Computed values

| crystal | space group | system | theory | remark | result | expt. |
|---|---|---|---|---|---|---|
| La4AgIn | P4/mmm | (110) surface, 5.5 Å film | HSE06 | doubtful: it includes the strain energy of another functional's geometry | E_surf 0.7 J/m2 | - |
| hexagonal CoO | P63mc, no. 186 | - | PBEsol+SOC | not the ground state | largest atomic spin magnetic moment 1.029 μB; largest orbital moment magnitude on any atom 0.072 μB | CoO (Fm-3m): ordered moment = 3.864 μB (for Co, 100 K, neutron powder diffraction) |
| trigonal Sc3CoAl3Sn2 | P31m, no. 157 | neutral aluminum vacancy defect, pure-element reservoirs, 27-atom supercell | r2SCAN | - | formation energy E_f 2.0 eV | - |
| orthorhombic CaPdIn2 | Cmcm, no. 63 | (001) facet, d_slab = 3.9 Å | r2SCAN+SOC | - | workfunction 3.7 eV | - |
| Fr5Br4I | Immm | - | PET-MAD-S 1.6+D3(BJ) (machine-learned potential) | doubtful: it relaxed to a cell whose proportions differ from the given one's by over 8% | average volume per atom 51 A^3/atom | - |
| SrHfP2 | R3m | (11-20) surface, 5.7 Å film | r2SCAN+SOC | - | electron affinity 3.4 eV | - |
| hexagonal MoTaS2Se2 | P-6m2, no. 187 | neutral sulfur vacancy defect, pure-element reservoirs, 24-atom supercell | SCAN | doubtful: it includes the strain energy of another functional's geometry | formation energy E_f 2.7 eV | - |
| tetragonal Cd4MnS4Se | I-4, no. 82 | (100) facet, d_slab = 18.3 Å | HSE06 | - | ⟨dNN⟩ 2.464 angstrom; slab thickness d between the centres of the outermost atoms 18.01 angstrom; closest atom–atom distance 2.325 angstrom | - |
| trigonal Sr6RhGa2 | P31m, no. 157 | neutral strontium vacancy defect (12-fold site), supercell of 27 atoms | optB88-vdW | - | D(E) averaged from about 0.4 eV below to about 0.4 eV above EF 0.765 states/eV per atom | - |
| orthorhombic MnGaAlO4 | Cmcm, no. 63 | - | TM | not the ground state | largest atomic spin magnetic moment 0.955 μB | - |
| orthorhombic CrCl2I | Cmcm, no. 63 | - | PBEsol+DMFT | not the ground state | largest screened d-shell local moment in the paramagnetic phase 3.129 μB; max. instantaneous d moment 3.306 μB | - |
| trigonal Hf3ZrSb2As2 | P3m1, no. 156 | neutral hafnium vacancy defect (site 3 of 3), pure-element reservoirs, 32-atom supercell | r2SCAN+D3(BJ)-ATM+SOC | doubtful: it includes the strain energy of another functional's geometry | formation energy E_f 2.3 eV | - |
| cubic TiNbWAl | F-43m, no. 216 | (110) facet, d_slab = 6.7 Å | PBEsol | - | E_surf 2.4 J/m2 | - |
| tetragonal Y2NiIn | P4/mmm, no. 123 | (110) facet, d_slab = 9.6 Å | PBEsol | doubtful | D(E) averaged from about 0.2 eV below to about 0.2 eV above EF 0.654 states/eV per atom | - |
| orthorhombic SrCaAl4O8 | Imm2, no. 44 | - | MS1 | - | computed widest gap in the density of states around EF 4.998 eV; computed occupied-unoccupied gap 4.998 eV | - |
| BaPt2Al2 | P4/nmm | (100) surface, 6.6 Å film | rev-vdW-DF2 | doubtful | D(E) averaged from about 0.2 eV below to about 0.2 eV above EF 0.395 states/eV per atom | - |
| monoclinic Pd2NiAg3Sn2 | Pm, no. 6 | - | vdW-DF-cx | - | D(E) averaged from about 0.4 eV below to about 0.4 eV above EF 0.490 states/eV per atom | - |
| TaW2S4Se2 | Cm | - | r2SCAN+D3(BJ) | - | lattice parameter along the a axis 12.58 angstrom; b-axis length 3.270 angstrom; unit cell dimension c 9.793 angstrom; density 8.017 g/cm³; ⟨dNN⟩ 2.436 angstrom; β (conventional cell) 120.9 ° | - |
| monoclinic In3Al3As2Sb4 | Cm, no. 8 | neutral aluminum vacancy defect (next to 2 As and 2 Sb), pure-element reservoirs, 36-atom supercell | LDA | doubtful | formation energy E_f 2.1 eV | - |
| orthorhombic NaO | Immm, no. 71 | (100) facet, d_slab = 12.5 Å | MGGAC | - | ionisation energy 3.4 eV | - |
| Hf3Rh2NiGa3 | P-62m | (10-10) surface, 6.1 Å film | SOGGA | doubtful | D(E) averaged from about 0.2 eV below to about 0.2 eV above EF 0.993 states/eV per atom | - |
| tetragonal Cs2RbIn9 | I-4m2, no. 119 | - | HSE06 | doubtful: it includes the strain energy of another functional's geometry | E_mix (ref. CsIn3 and RbIn3, both I-4m2) -2.292 meV per atom | - |
| orthorhombic La5AuSn2 | Pbam, no. 55 | - | WC | doubtful: it includes the strain energy of another functional's geometry | ΔHf -0.6 eV per atom | - |
| ScPtAl | Pnma | - | PBEsol | without LO-TO splitting | highest Γ-point phonon frequency 342 cm^-1 | - |
| Ca2Ag2BiSb | Pmc21 | - | r2SCAN | - | average volume per atom 26 A^3/atom | - |
| rhombohedral ordered BaS0.25Se0.75 | R-3m, no. 166 | - | r2SCAN | - | hole effective mass mh* harmonically averaged over directions 0.568 m₀ | - |
| TiRuRhZn | - | (110) film, about 8 Å thick, with Ni for the outermost Rh | HSE06 | doubtful | D(E) averaged from about 0.2 eV below to about 0.2 eV above EF 0.452 states/eV per atom | - |
| orthorhombic SnTeS4 | Pmn21, no. 31 | two-dimensional crystal, N = 3 layers | TASK | doubtful | electron effective mass 0.35 m₀ | - |
| monoclinic Cd2Si2SbPAs2 | C2, no. 5 | - | PBEsol | - | electron effective mass 0.07 m₀ | - |
| orthorhombic Ca2InGaPN | Imm2, no. 44 | - | r2SCAN | - | mean P NN distance 2.344 angstrom | - |
| Ga2SiS | I-42d | (110) surface, 11.7 Å film | HISS | - | computed E_gap 1.8 eV | - |
| rhombohedral KNaPb2Br6 | R3, no. 146 | - | r2SCANh | - | computed widest gap in the density of states around EF 3.645 eV; computed occupied-unoccupied gap 3.645 eV | - |